B2 AlPt | DFT-r2SCAN | volume: 14 Å³/atom
CdMgSSe [P3m1] | DFT-PBEsol | volume: 25 Å³/atom
B1 InN | MS2 | volume: 12 Å³/atom [experiment: InN (P63mc): volume = 15.39 Å³/atom (diffraction)]
copper nickel selenide (CuNiSe2) [P3m1], +1% biaxial strain in the (0001) plane | PET-OMat-S (machine-learned potential) | volume: 19 Å³/atom
intermetallic FePtNi2 [R-3m] | SevenNet-l3i5 (machine-learned potential) | volume: 13 Å³/atom
intermetallic ZrGa3 [Pm-3m] | DFT-PBEsol | volume: 17 Å³/atom [experiment: ZrGa3 (I4/mmm): volume = 17.21 Å³/atom (diffraction)]
Al3InP2As2 [Pmm2], at 0.5 GPa | PET-OMAD-S (machine-learned potential) | volume: 23 Å³/atom
In4Te2SeS [P3m1] | PBE+D3(BJ) | volume: 31 Å³/atom
Pb2Na2Cl3I3 [P-4m2], at 2 GPa | DFT-PBE | volume: 39 Å³/atom
Al4NPSb2 [R3m] | PET-OMat-S (machine-learned potential) | volume: 22 Å³/atom
intermetallic CeZr [R-3m] | DFT-PBE | volume: 25 Å³/atom
vanadium nitride (VN) [Fm-3m] | DFT-r2SCAN | volume: 9 Å³/atom [experiment: volume = 8.82 Å³/atom (293 K, diffraction)]
strontium hafnium tin oxide (Sr2HfSnO6) [P4/mmm] | MACE-MPA-0+D3(BJ) (machine-learned potential) | volume: 14 Å³/atom
2H-WSe2 | optB88-vdW | volume: 21 Å³/atom [experiment: volume = 20.26 Å³/atom (diffraction)]
strontium hafnium oxide (SrHfO3) [Imma], +3% biaxial strain in the (001) plane | WC | volume: 14 Å³/atom
B4N3P [Pmm2], +1.2% uniaxial strain along [010] | GFN1-xTB (tight binding) | volume: 7 Å³/atom
Ti2GeO6 [C222] | DFT-PBEsol | volume: 19 Å³/atom
strontium bismuth oxide (Sr4Bi2O) [I4/mmm] | DFT-PBE | volume: 32 Å³/atom
intermetallic CuAl2 [I4/mmm] | MACE-MPA-0 (machine-learned potential) | volume: 15 Å³/atom [experiment: CuAl2 (I4/mcm): volume = 14.96 Å³/atom (diffraction)]
ordered AlP0.5Sb0.5 [P3m1], -2% uniaxial strain along [11-20] | CHGNet 0.3.0 (machine-learned potential) | volume: 24 Å³/atom
barium lead tin oxide (BaPbSn2O6) [Amm2], +1.6% biaxial strain in the (001) plane | DFT-PBE | volume: 15 Å³/atom
titanium vanadium oxide (TiVO4) [Cmmm] | DFT-PBEsol | volume: 10 Å³/atom
ordered Ga0.5Al0.5P [R3m], at 1.5 GPa | PET-OMat-S (machine-learned potential) | volume: 20 Å³/atom
MnZrO3 [R3c] | PBE+U | volume: 13 Å³/atom
barium titanium tin oxide (Ba2TiSnO6) [P4/mmm], -2.4% biaxial strain in the (100) plane | PET-OMat-S (machine-learned potential) | volume: 13 Å³/atom
B3 AlSb, -1.2% biaxial strain in the (111) plane | PET-OMAD-S (machine-learned potential) | volume: 29 Å³/atom [experiment: unstrained AlSb (F-43m): volume = 28.86 Å³/atom (diffraction)]
low quartz (SiO2) | PBE+D3(BJ) | volume: 13 Å³/atom [experiment: volume = 12.55 Å³/atom (diffraction)]
VGe2Sb [P3m1], at 2 GPa | r²SCAN+D3(BJ) | volume: 22 Å³/atom
Mg5S3SeTe [R3m] | PET-OMat-S (machine-learned potential) | volume: 26 Å³/atom
sodium silver selenide (NaAgSe) [P4/nmm] | PET-MAD-S 1.6+D3(BJ) (machine-learned potential) | volume: 23 Å³/atom
8H-SiC [P63mc], -1% biaxial strain in the (0001) plane | DFT-PBEsol | volume: 10 Å³/atom [experiment: unstrained SiC (8-layer polytype, P63mc): volume = 10.34 Å³/atom (diffraction)]
intermetallic WIrAl3 [I4mm] | DFT-PBE | volume: 15 Å³/atom